DFT results

When C15 ScNi₂ is calculated with revPBE, the energy of formation is -0.5 eV/atom. As measured, it has a formation enthalpy of -129 kJ/mol (powder, direct synthesis calorimetry).
When rock-salt holmium nitride is calculated with revPBE, the volume is 15 Å³/atom. When HoN (Fm-3m) is measured, the volume is 14.47 Å³/atom (diffraction).
We ran HSE06+D3 on monoclinic AlI₃ (aluminium iodide) (space group #14) and found that its lattice constant a is 9.423 Å, its lattice constant b is 5.902 Å, its lattice constant c is 11.709 Å and its cell angle β is 107.95 degrees.
We ran PBE+D3 on Ni (nickel) and found that its net moment is 0.6 μB/atom. As measured, Ni (Fm-3m) has a saturation moment per atom of 0.61 μB (fcc, 0 K).
When enargite-type copper thiophosphate is calculated with HSE06, the volume is 18 Å³/atom. In the lab, it shows a volume of 17.52 Å³/atom (diffraction).
When Cs2CuCl4 (space group Pnma) is calculated with r2SCAN+U+rVV10, the lattice constant a is 9.674 Å, the lattice constant b is 7.489 Å and the lattice constant c is 12.217 Å. In experiments on it, a = 9.719, b = 7.658, c = 12.358 Å (diffraction, on the paper's own axes).
We ran B3LYP on orthorhombic Li₂Mo₂O₅(SeO₃)₂ (space group #31) and found that its calculated least direct gap is 4.06 eV.
When cubic PdGa (space group #198) is calculated with PBE+D3, the longitudinal speed of sound is 4.79 km/s, the transverse speed of sound is 2.43 km/s and the Debye temperature is 332 K.
We ran DD-r2SCANH on orthorhombic Nd₂Te₃ (neodymium(III) telluride) (space group #62) (geometry from r2SCAN plus rVV10 nonlocal correlation) (remark: 4f levels left out) and found that its calculated least direct gap is 0.49 eV. Experiment gives Nd2Te3 (Th3P4 type, I-43d) a band gap of 0.6 eV.
When monoclinic CuHg(SeO₃)₂ (space group #14) is calculated with r2SCAN+rVV10, the volume is 14 Å³/atom. Measurements on it find a volume of 14.51 Å³/atom (293 K, diffraction).
When hexagonal Sc₅Ga₃ (space group #193) is calculated with PBE, the net moment is 0.0 μB/atom.
When gahnite (zinc aluminate) is calculated with HSEsol, the electronic permittivity is 3.14.
We ran HSEsol on rock-salt cesium fluoride (space group #225) (remark: of the electrons alone, at long wavelengths) and found that its refractive index is 1.51 and its birefringence is 0.000. Measurements on CsF (Fm-3m) find a refractive index of 1.478 (cubic, at 589 nm, 298 K).
When Cs2HfF6 (space group P-3m1) is calculated with revPBE, the energy of formation is -3.4 eV/atom.
We ran diffusion Monte Carlo on alpha-lithium nitride (geometry: r2SCAN) and found that its cohesive energy is 2.86 eV per atom.
When monoclinic Bi₂Mo₂O₉ (space group #14) is calculated with r2SCAN, harmonic (remark: without LO-TO splitting), the top optical phonon is 922 cm-1.
We ran G0W0 from r2SCAN on monoclinic Ba₃Ta₂Se₉ (space group #14) (geometry from r2SCAN plus rVV10 nonlocal correlation) and found that its calculated least direct gap is 2.30 eV. Measurements on it find a band gap of 1.6 eV (monoclinic Ba3TM2Se9 type, powder, 298 K, UV-vis diffuse reflectance).
When A15 Nb₃Ir is calculated with vdW-DF-cx, the volume is 17 Å³/atom. In experiments on Nb3Ir (Pm-3n), the volume is 16.89 Å³/atom (diffraction).
We ran HSE06 on rutile magnesium fluoride (space group #136) (remark: the highest polar mode's) and found that its TO phonon at Γ is 443 cm⁻¹.
We ran optB88-vdW on pyrite FeS2 (space group Pa-3) and found that its calculated band gap is 0.4 eV.
When hexagonal IrSi₃ (iridium trisilicide) (space group #186) is calculated with OFR2, the net moment is 0.0 μB/atom.
When monoclinic LaVI₅O₁₆ (space group #14) is calculated with PBEsol, the energy of formation is -1.0 eV/atom.
We ran r2SCANh on LiSrBO3 (space group P21/c) and found that its energy of formation is -2.9 eV/atom.
We ran SCAN on cubic CsOs₂O₆ (space group #227) and found that its lattice constant a is 10.123 Å. Experiment gives it a = 10.149 Å (β-pyrochlore).